PBEsol run on SrIr2 (Fd-3m), -1.5% biaxial strain in the (001) plane finished: density ρ = 14.23 g/cc, average nearest-neighbor distance = 2.817 Å, shortest Ir–neighbor distance in the first coordination shell = 2.660 Å, longest Ir–X distance (X = first-shell neighbor) = 2.706 Å, relative change in the (001) interplanar spacing = 1.833 %
PBEsol run on Nb2ZrCN2 (P3m1, trigonal) finished: enthalpy of formation = -1.2 eV/atom
r2SCAN run on ε-TiH2 (I4/mmm, tetragonal) finished: lowest ω_opt(Γ) (< 0 if imaginary) = 1088 cm^-1
PBEsol run on MoW2 (P-3m1, trigonal) finished: V/N = 16 Å^3/atom
PET-OMAD-S (machine-learned potential) run on AlB2-type TiB2 finished: G_Hill = 248.3 GPa, VRH-averaged elastic modulus E = 555.5 GPa, elastic tensor component C11 = 638.1 GPa, elastic tensor component C12 = 61.10 GPa, elastic tensor component C13 = 92.18 GPa, elastic tensor component C33 = 441.5 GPa; vs experiment: shear modulus 230 GPa (300 K), Young's modulus 565 GPa (polycrystal, 293 K, evaluated trend of published measurements), C11 654.5 GPa (single crystal, 300 K, rectangular parallelepiped resonance), C12 56.5 GPa (single crystal, 300 K, rectangular parallelepiped resonance), C13 95.25 GPa (single crystal, 300 K), C33 440 GPa (single crystal)
vdW-DF-cx run on Ta6SnSb (Pm-3) (remark: doubtful: it includes the strain energy of another functional's geometry) finished: enthalpy of formation = 0.0 eV/atom
PBEsol run on NiAs-type IrSn (P63/mmc), -1.6% biaxial strain in the (0001) plane finished: V/N = 19 Å^3/atom; vs experiment: unstrained IrSn (P63/mmc): volume 19.05 Å³/atom (diffraction)
Stillinger-Weber (force field) run on wurtzite ZnSe (P63mc) finished: G_Hill = 27.07 GPa, VRH-averaged elastic modulus E = 71.00 GPa, elastic tensor component C11 = 100.5 GPa, elastic tensor component C12 = 45.31 GPa, elastic tensor component C13 = 42.40 GPa, elastic tensor component C33 = 103.2 GPa; vs experiment: ZnSe (F-43m): shear modulus 28.5 GPa (polycrystal), Young's modulus 67 GPa (polycrystal, standard CVD)
PBE run on wurtzite AlAs (P63mc, hexagonal) finished: theoretical E_g^dir = 1.683 eV; vs experiment: AlAs (zincblende, F-43m): smallest direct gap 3.03 eV (300 K, excitonic gap, photoluminescence)
PBE run on rock salt CsH (Fm-3m, cubic) finished: ν_VRH = 0.199, longitudinal wave velocity of the polycrystalline aggregate = 2.331 km s⁻¹, polycrystalline transverse sound velocity = 1.429 km s⁻¹, θ_D from the mean sound velocity = 146.1 K
PET-OMAD-S (machine-learned potential) run on LiH (Fm-3m, cubic) finished: longitudinal wave velocity of the polycrystalline aggregate = 10.17 km s⁻¹, polycrystalline transverse sound velocity = 6.666 km s⁻¹, θ_D from the mean sound velocity = 1096 K; vs experiment: longitudinal speed of sound 10.67 km/s (polycrystal, 298 K, 6Li isotope, ultrasound), transverse speed of sound 6.75 km/s (polycrystal, 298 K, 7Li isotope, ultrasound), Debye temperature 1190 K (calorimetric, 7LiH, low-temperature value)
GFN1-xTB (tight binding) run on Cu (Fm-3m, cubic), -2.4% biaxial strain in the (001) plane finished: strain energy per atom = 3.739 meV per atom, average in-plane stress (tensile positive) = -1.911 GPa
PET-MAD-S 1.6 (machine-learned potential) run on WMoSi4 (Cmmm, orthorhombic) finished: V/N = 13 Å^3/atom
PBE0 run on SiGe (P-6m2), +3.6% biaxial strain in the (0001) plane, other dimensions held finished: theoretical E_g = 1.2 eV; vs experiment: Si0.5Ge0.5 (alloy, amorphous): optical gap 1.43 eV (film, hydrogenated a-Si,Ge:H, about 50 at.% Ge, magnetron sputtered, Tauc plot)
PBE run on O3-NaRhO2 (R-3m, rhombohedral), +1% biaxial strain in the (0001) plane finished: theoretical E_g^dir = 1.339 eV; vs experiment: unstrained NaRhO2 (R-3m): band gap 1.8 eV (298 K, UV-vis diffuse reflectance)
PBEsol run on Hf2Pd (I4/mmm), +1% biaxial strain in the (001) plane, other dimensions held finished: electrical resistivity at 300 K = 16 μΩ-cm